Calculated properties

| compound | space group | functional | volume [Å³/atom] | observed |
|---|---|---|---|---|
| Sr2CaGa6 | P6/mmm | DFT (r2SCAN) | 25 | - |
| LuAgSe2 | R-3m | DFT (r2SCAN) | 23 | - |
| Ba2PbO3 | P321 | r2SCAN+rVV10 | 20 | - |
| YZn3P3 | R3m | DFT (r2SCAN) | 19 | - |
| BaCd2 | Imma | DFT (r2SCAN) | 32 | - |
| beryllium titanate (BeTiO3) | Amm2 | DFT (r2SCAN) | 12 | - |
| CuZnTeI | P3m1 | DFT (PBE) | 29 | - |
| LiBeBN2 | Cm | DFT (r2SCAN) | 9 | - |
| ZrSiO4 | I41/amd | DFT (r2SCAN) | 11 | volume 10.97 Å³/atom (diffraction) |
| HfTiCCl2 | P3m1 | r2SCAN+rVV10 | 17 | - |
| strontium silicofluoride (SrSiF6) | Fm-3m | DFT (r2SCAN) | 17 | - |
| LaSeBr | Pnma | r2SCAN+rVV10 | 28 | - |
| RuHgZn2 | Fm-3m | DFT (r2SCAN) | 15 | - |
| Ba2W3P3 | P-6m2 | DFT (PBE) | 23 | - |
| Cd2ZnO3 | R3m | DFT (r2SCAN) | 13 | - |
| KBiF6 | P42/mcm | DFT (r2SCAN) | 18 | KBiF6 (P-4c2): volume 17.33 Å³/atom (diffraction) |
| ScCoSn | P63/mmc | DFT (r2SCAN) | 18 | - |
| GeBrF5 | C2/c | r2SCAN+rVV10 | 15 | - |
| RhAuBi4 | P4/mmm | DFT (r2SCAN) | 27 | - |
| BaSiN2 | Cccm | DFT (r2SCAN) | 16 | BaSiN2 (Cmce): volume 15.09 Å³/atom (150 K, diffraction) |
| ordered Mg0.5Zn0.5Te | I-42d | r2SCAN+rVV10 | 31 | - |
| TlCuO | Cmcm | DFT (r2SCAN) | 19 | - |
| SrCa3Pd | P4/mmm | DFT (PBEsol) | 37 | - |
| MnSn3Te4 | Pm-3m | r2SCAN+rVV10 | 30 | - |
| TaRuRh2 | P4/mmm | DFT (r2SCAN) | 14 | - |
| CsAgF3 | I4/mcm | DFT (r2SCAN) | 18 | volume 17.94 Å³/atom (diffraction) |
| AcZn3N3 | P6_3/m | hybrid DFT (HSE06) | 15 | - |
| Mg2TiO4 | Pnma | DFT (r2SCAN) | 11 | - |
| Na2BeCl4 | Pmn21 | DFT (r2SCAN) | 27 | - |
| YPt2Te6 | P-3m1 | rev-vdW-DF2 | 27 | - |
| tellurium pentoxide (Te2O5) | P2_1 | DFT (r2SCAN) | 14 | volume 13.85 Å³/atom (diffraction) |
| Ba(N3)Br | P4/nmm | DFT (r2SCAN) | 22 | - |